Calculated properties

1. CoNiAgSb4 (space group C2/m): DFT (r2SCAN) average DOS within approximately ±0.4 eV of the Fermi level 0.511 states/eV per atom
2. VAg4 (space group C2/m): DFT (r2SCAN) average DOS within approximately ±0.4 eV of the Fermi level 0.466 states/eV per atom, maximum phonon frequency at Γ (simulation cell) 194.4 1/cm, largest on-site spin moment 2.735 μB
3. Mn16SiGe (space group No. 12): r2SCAN-L average DOS within approximately ±0.4 eV of the Fermi level 1.230 states/eV per atom
4. Pt4Ru4Mo4W3Ta (space group No. 71), (001) biaxial strain, ε∥ = -4.5%, ε⊥ = 0: hybrid DFT (HSE06) average DOS within approximately ±0.4 eV of the Fermi level 0.450 states/eV per atom, elastic strain energy 157.6 meV/atom, avg. in-plane stress (+ = tension) -41.94 GPa
5. β-FeB (space group Pnma): PBEsol+SOC average DOS within approximately ±0.4 eV of the Fermi level 0.809 states/eV per atom, largest on-site spin moment 1.180 μB, maximum absolute site-resolved orbital moment m_orb 0.025 μB [expt.: ordered moment 1.1 μB (for Fe, 4 K, magnetisation)]
6. NiPdScCd (space group No. 215): AM05 average DOS within approximately ±0.4 eV of the Fermi level 0.574 states/eV per atom
7. Co4Pd4PtRu4 (space group I4/m): DFT (PBEsol) average DOS within approximately ±0.4 eV of the Fermi level 1.294 states/eV per atom, spin polarization near the Fermi level -25.92 %, largest on-site spin moment 1.547 μB
8. Au2USi2 (space group No. 139): HISS average DOS within approximately ±0.4 eV of the Fermi level 0.181 states/eV per atom, largest on-site spin moment 2.719 μB [expt.: ordered moment 0.9 μB (for U, give or take 0.1, in an up-up-down pattern of equal moments, at 2 K, by neutron diffraction and magnetisation, on a single crystal)]
9. As2S3O2 (space group No. 15): TASK (remark: doubtful) average DOS within approximately ±0.4 eV of the Fermi level 0.204 states/eV per atom
10. Sc2YLa3O6 (space group No. 12), ε_[001] = -1%, uniaxial: DFT (r2SCAN) average DOS within approximately ±0.4 eV of the Fermi level 0.324 states/eV per atom, elastic strain energy 0.906 meV/atom, uniaxial stress (tension positive) -1.408 GPa
11. Ti3TaCo4Al4 (space group Pmm2): DFT (PBEsol) average DOS within approximately ±0.4 eV of the Fermi level 1.006 states/eV per atom
12. Sn3TlY12 (space group No. 123): hybrid DFT (HSE06) average DOS within approximately ±0.4 eV of the Fermi level 1.116 states/eV per atom
13. Cu4P6N12O (space group No. 217): PBEsol+SOC average DOS within approximately ±0.4 eV of the Fermi level 0.520 states/eV per atom, largest on-site spin moment 0.500 μB, maximum absolute site-resolved orbital moment m_orb 0.076 μB
14. Ni3Co3FeMn (space group No. 66): DFT (r2SCAN) average DOS within approximately ±0.4 eV of the Fermi level 0.714 states/eV per atom, spin polarization near the Fermi level -52.15 %, largest on-site spin moment 3.269 μB
15. CrRu2ZnCd (space group Pmmn), on the lattice of CrRu2ZnGa: DFT (PBEsol) average DOS within approximately ±0.4 eV of the Fermi level 0.847 states/eV per atom, spin polarization near the Fermi level 19.08 %, largest on-site spin moment 0.610 μB
16. Al2Ti (space group No. 141), -0.8% equibiaxial strain in (100): DFT (PBEsol) average DOS within approximately ±0.4 eV of the Fermi level 0.451 states/eV per atom, elastic strain energy 1.569 meV/atom, avg. in-plane stress (+ = tension) -1.919 GPa